First-principles data

- tetragonal CsRbSnBr₄Cl₂ (space group No. 119): DFT (PBE) mean atomic volume 36.5 Å³/atom
- Cs2NaGaCl6 (space group R-3m): DFT (PBEsol) mean atomic volume 27.7 Å³/atom
- monoclinic HfCoNiSi₂ (space group No. 12): r2SCAN meta-GGA mean atomic volume 13.2 Å³/atom
- Li4SeS (space group P4/mmm): WC mean atomic volume 16.8 Å³/atom
- W2Mo2S5Se3 (space group Cm): r2SCAN+D3(BJ) mean atomic volume 18.9 Å³/atom
- monoclinic SnCN₂H₅IBr₂ (space group No. 6): DFT-LDA mean atomic volume 17.7 Å³/atom
- CdZnS2 (space group P3m1): DFT (PBEsol) mean atomic volume 21.9 Å³/atom
- chalcopyrite ZnSnAs₂ (space group No. 122): MACE-MPA-0+D3(BJ) (machine-learned potential) mean atomic volume 25.3 Å³/atom [expt.: volume 25.04 Å³/atom (diffraction)]
- CoNiSi4 (space group C2/m): PET-OMat-S (machine-learned potential) mean atomic volume 12.9 Å³/atom
- hexagonal ThAl₃ (space group No. 194): MACE-MPA-0 (machine-learned potential) mean atomic volume 21.0 Å³/atom
- AuSn2 (space group Pbca): PET-OMAD-S (machine-learned potential) mean atomic volume 23.9 Å³/atom [expt.: volume 23.72 Å³/atom (diffraction)]
- orthorhombic FeCoB₂ (space group No. 26): DFT (PBE) mean atomic volume 7.8 Å³/atom
- hexagonal CoSe (space group No. 194): DFT (PBEsol) mean atomic volume 13.9 Å³/atom [expt.: volume 15.12 Å³/atom (diffraction)]
- tetragonal PtNiGe (space group No. 119): DFT (PBE) mean atomic volume 15.5 Å³/atom
- HfGeSi4N8 (space group Pm): PET-OMat-S (machine-learned potential) mean atomic volume 12.0 Å³/atom
- orthorhombic FeCo₂Pt (space group No. 47): MACE-MPA-0 (machine-learned potential) mean atomic volume 12.6 Å³/atom
- orthorhombic HfTiO₄ (space group No. 47): SevenNet-0+D3(BJ) (machine-learned potential) mean atomic volume 11.6 Å³/atom
- Ga4P2AsSb (space group R3m): PET-OMat-S (machine-learned potential) mean atomic volume 23.8 Å³/atom
- WAs (space group I41md): PET-OMAD-S (machine-learned potential) mean atomic volume 16.0 Å³/atom
- tetragonal WTaGeSi₃ (space group No. 99): MACE-MPA-0 (machine-learned potential) mean atomic volume 14.3 Å³/atom
- rhombohedral Fe₂Co₂PdPtMn₂ (space group No. 160): DFT (PBE) mean atomic volume 13.4 Å³/atom
- CuPt-ordered In₂AsSb (space group No. 160): DFT-LDA mean atomic volume 30.1 Å³/atom
- orthorhombic YScAl₂N₄ (space group No. 47): PET-OMat-S (machine-learned potential) mean atomic volume 11.2 Å³/atom
- monoclinic LiScTe₄ (space group No. 14): DFT (PBEsol) mean atomic volume 28.0 Å³/atom